| crystal | symmetry | system | expt. | theory | remark | result |
|---|---|---|---|---|---|---|
| V4MnIr5 | P4/mmm | - | - | AM05 | doubtful | max. atomic spin moment ms 0.984 μ_B |
| GdNbO4 | C2/c | - | - | AM05+U+SOC | - | max. atomic spin moment ms 6.820 μ_B; highest atom-resolved orbital moment mL in absolute value 0.009 μ_B |
| ErH3O3 | P63/m | (0001)-oriented surface, film thickness 3.5 Å | - | r2SCAN | not the ground state | max. atomic spin moment ms 2.961 μ_B |
| Mo3RuN4 | P-6m2 | Mn_Mo defect (site 4 of 4), 5.56% Mn substitution | - | HSE06 | - | max. atomic spin moment ms 3.868 μ_B |
| KMoPO5Cl | P4/nmm | - | KMoPO5Cl (C2/m): ordered moment = 0.54 μB (for Mo, 1.5 K, neutron powder diffraction) | LDA | - | max. atomic spin moment ms 0.785 μ_B |
| La2NiRuO6 | P21/c | - | - | r²SCAN+rVV10 | - | max. atomic spin moment ms 1.659 μ_B |
| HfCrFeAl | F-43m | (110)-oriented surface, film thickness 4.3 Å | - | PBEsol | - | max. atomic spin moment ms 2.513 μ_B |
| NiTaO4 | I41md | (110)-oriented surface, film thickness 4.6 Å | - | PBEsol | - | max. atomic spin moment ms 0.727 μ_B |
| RbCrS2O8 | P-3 | - | - | r2SCAN | - | max. atomic spin moment ms 2.571 μ_B |
| elpasolite Rb2NaNiF6 | - | (110)-oriented surface, film thickness 11.8 Å | - | r2SCAN | doubtful | max. atomic spin moment ms 2.116 μ_B |
| monoclinic barium iridate | C2/m | - | - | LDA | doubtful: the smearing may have much effect on the result | max. atomic spin moment ms 0.002 μ_B |
| MgOsO4 | - | (010)-oriented slab, ~13 Å thick ({110} of the parent tetragonal lattice), outermost O replaced by S | - | r2SCAN | doubtful: the result may have an error that comes from the set-up or the analysis | max. atomic spin moment ms 0.778 μ_B |
| VTaO4 | P21/c | (010) surface, 7.0 Å film | - | HSE06 | - | max. atomic spin moment ms 1.663 μ_B |
| CsMnBiCl6 | P312 | (11-20)-oriented surface, film thickness 10.2 Å | - | r2SCAN | - | max. atomic spin moment ms 4.533 μ_B |
| Ba2CrF6 | Cmce | - | - | r2SCAN | doubtful: two programs disagree under PBEsol | max. atomic spin moment ms 3.738 μ_B |
| FeGeOSe | Pca21 | sheet, 1 layer | - | rVV10 | not the ground state | max. atomic spin moment ms 3.248 μ_B |